DFT results

Formula  Symmetry  Case  Method  Remark  Result  experiment
Ti5In3  Cmmm  neutral In monovacancy (next to 4 In and 8 Ti), 32-atom host supercell  HSE12s  -  near-Fermi-level density of states (DOS, window half-width ≈ 0.4 eV) 0.793 states/eV per atom  -
Hf4IrAuSi4  P4/m  -  rMS-RPBEl  -  near-Fermi-level density of states (DOS, window half-width ≈ 0.4 eV) 0.397 states/eV per atom  -
B2 cobalt aluminide  Pm-3m  -  PBEsol  -  near-Fermi-level density of states (DOS, window half-width ≈ 0.4 eV) 0.508 states/eV per atom  -
Nb2MoReS8  Imm2  Bi replacing S (site 3 of 4), sublattice concentration 1/16  GFN1-xTB (tight binding)  doubtful: the average over energy may be far from the value at the Fermi level itself, and can even change the other way  near-Fermi-level density of states (DOS, window half-width ≈ 0.4 eV) 0.791 states/eV per atom  -
ScSb  P63/mmc  -  vdW-DF  doubtful  near-Fermi-level density of states (DOS, window half-width ≈ 0.4 eV) 0.222 states/eV per atom  -
1T-titanium diselenide  -  Ir replacing Ti, sublattice concentration 1/9  TM  doubtful: the average over energy may be far from the value at the Fermi level itself, and can even change the other way  near-Fermi-level density of states (DOS, window half-width ≈ 0.4 eV) 0.257 states/eV per atom  -
UIr2Si2  I4/mmm  -  LDA  -  near-Fermi-level density of states (DOS, window half-width ≈ 0.4 eV) 1.489 states/eV per atom; largest single-site spin moment (m_max) 1.504 Bohr magnetons  UIr2Si2 (P4/nmm): ordered moment 0.1 μB (for U, neutron diffraction)
Ta2RhCo  Pmmm  -  PBEsol  -  near-Fermi-level density of states (DOS, window half-width ≈ 0.4 eV) 0.902 states/eV per atom; shear modulus (VRH average) 54.27 GPa; VRH-averaged elastic modulus E 151.9 GPa; Poisson's ratio (Hill) 0.399; v_L (polycrystal) 4.656 km s⁻¹; transverse acoustic velocity v_T in polycrystalline form 1.906 km s⁻¹  -